rhombohedral BaTiO$_{3}$, +0.5% uniaxial strain along [11-20] | GW (G0W0 from HSE06) | calculated min. direct gap 4.586 eV; vs measured: unstrained BaTiO3 (P4mm): smallest direct gap 3.05 eV (298 K, optical absorption)
AuSr$_{2}$N in R$\bar{3}$m, no. 166 | LDA | calculated min. direct gap 0.436 eV
rhombohedral Na$_{4}$HgP$_{2}$ in R$\bar{3}$m | GW (G0W0 from r²SCAN) | calculated min. direct gap 2.227 eV
monoclinic HfO2 in P21/c, -3.6% uniaxial strain along [100] | PBE0 | calculated min. direct gap 6.684 eV; vs measured: unstrained HfO2 (monoclinic, P21/c): smallest direct gap 5.61 eV (powder, 300 K, diffuse reflectance)
orthorhombic Y$_{2}$S$_{2}$Se in Immm, +6.75% shear strain between [010] and [100] | evGW0@r²SCAN | calculated min. direct gap 3.517 eV
tetragonal Ag$_{2}$ZnSnS$_{4}$ in I$\bar{4}$2m | r2SCAN | calculated min. direct gap 0.671 eV
In2Ga3P3S3 in Pmm2 | DD-r²SCANH | calculated min. direct gap 2.431 eV
rhombohedral Pb$_{2}$SbBr in R$\bar{3}$m | HSE06 (remark: doubtful: the gap is so narrow that the bands may be crossed or inverted) | calculated min. direct gap 0.108 eV
orthorhombic Mg$_{2}$Zn$_{2}$S$_{3}$Te in Amm2, at 4 GPa | DD-r²SCANH | calculated min. direct gap 2.719 eV
monoclinic Sn$_{2}$Si$_{3}$ in Cm | HSE12s | calculated min. direct gap 0.393 eV
orthorhombic InS in Pnnm, +1% biaxial strain in the (001) plane | LDA | calculated min. direct gap 1.548 eV; vs measured: unstrained InS (Pnnm): smallest direct gap 2.45 eV (single crystal, 290 K, electroreflectance)
Y2CS in R3m, -1.5% biaxial strain in the (11-20) plane | HSE06 | calculated min. direct gap 1.001 eV